wurtzite GaP (P63mc) by PBE → volume 20.9 Å³ per atom; vs experiment: GaP (F-43m): volume = 20.24 Å³/atom (diffraction)
Zr3Si5C8 (P3m1), -1% [0001] uniaxial strain by r²SCAN → hole mass (harmonic mean over directions) 0.391 m_e
AgNa5F6 (P2/m), +0.8% [100] uniaxial strain by PBE → computed smallest direct gap 2.571 eV
ordered PbS0.5Se0.5 (R-3m) by PBE → lattice constant a 4.322 Å, lattice constant c 21.18 Å, density 7.642 g/cm³, mean distance to the nearest neighbour 3.037 Å, shortest distance from Se to its first shell of neighbours 3.096 Å, longest distance from Se to its first shell of neighbours 3.096 Å
ordered TiS0.25Te1.75 (P3m1), with the lattice vectors of Mo4STe7 by rev-vdW-DF2 → mean distance to the nearest neighbour 2.698 Å, mean distance from the Ti site to its 6 nearest neighbours 2.716 Å
Hf4CN (P2/c) by PBE → density of states within about 0.4 eV of the Fermi level 0.448 states/eV per atom
LaSrRbTeO6 (F-43m) by HSE06@PBE → computed smallest direct gap 4.878 eV
Sn2CuCo (P-3m1), -0.8% (11-20) biaxial strain by PBEsol → lattice constant a 3.959 Å, lattice constant c 5.003 Å, density 8.726 g/cm³, mean distance to the nearest neighbour 2.532 Å, shortest distance from Cu to its first shell of neighbours 2.501 Å, longest distance from Cu to its first shell of neighbours 2.667 Å
Ba3B2As4 (P2_12_12_1), +1% (010) biaxial strain by PBEsol → lattice constant a 4.814 Å, lattice constant b 13.39 Å, lattice constant c 17.06 Å, density 4.429 g/cm³, mean distance to the nearest neighbour 2.303 Å, shortest distance from As to its first shell of neighbours 1.861 Å
Ba2NaTlI6 (P4/mmm) by HSE06@PBE → computed band gap 3.20 eV
SbGa2AlP4 (P-4m2) by GFN1-xTB (tight binding) (remark: without LO-TO splitting) → highest zone-center phonon 385 cm⁻¹
Al2AsSb (P4/mmm), at 4 GPa by r²SCAN (remark: doubtful) → mean Fermi velocity 6.171 10⁵ m/s
ordered In0.5Ga0.5Se, atomically thin sheet by HSE06@PBE → computed smallest direct gap 2.324 eV
SnGe2O6 (C222), pressure: 5 GPa by PBE → lattice constant a 5.440 Å, lattice constant b 9.223 Å, lattice constant c 6.249 Å, density 3.813 g/cm³, mean distance to the nearest neighbour 1.756 Å, shortest distance from Sn to its first shell of neighbours 1.934 Å
Co2Mn3SbO8 (R-3m) by PBE+U → formation energy -1.81 eV per atom
zinc-blende InP (F-43m), +2% uniaxial strain along [111], other dimensions held by PBE+D3(BJ) → hole mass (harmonic mean over directions) 0.090 m_e, energy relative to the unstrained cell 3.818 meV/atom, uniaxial stress, positive in tension 2.341 GPa; vs experiment: unstrained InP (sphalerite, F-43m): hole mass = 0.4 m_e
ordered Hf0.5Zr0.5NbO4 (Pmm2), +1% (001) biaxial strain by PBEsol → longest distance from Nb to its first shell of neighbours 2.364 Å, strain normal to the (001) plane -0.612 %
Al3Zr10Sb3 (P-62m), +2.4% (0001) biaxial strain by AM05 → density of states within about 0.4 eV of the Fermi level 0.658 states/eV per atom
SnHfS2Se2, atomically thin sheet, biaxial in-plane strain ε = -0.8% by PBE → work function 6.10 eV
AgCs2SbCl6 double perovskite, +1.5% (001) biaxial strain by PBEsol → volume 30.0 Å³ per atom; vs experiment: unstrained AgCs2SbCl6 (Fm-3m): volume = 30.32 Å³/atom (213 K, diffraction)
AgIn2 (I4/mcm), on the lattice of NiIn2 by PBE → mean distance to the nearest neighbour 2.787 Å, mean distance from the Ag site to its 10 nearest neighbours 2.794 Å
CdSeMoO6, atomically thin sheet by PBEsol → hole mass (harmonic mean over directions) 2.526 m_e
ordered Sn0.1Si0.9 (I-4m2) by GFN1-xTB (tight binding) → elastic constant C13 62.02 GPa, elastic constant C33 123.8 GPa, elastic constant C44 46.93 GPa
AuPt (P-6m2), -1% [0001] uniaxial strain by r²SCAN → mean transverse strain 0.312 %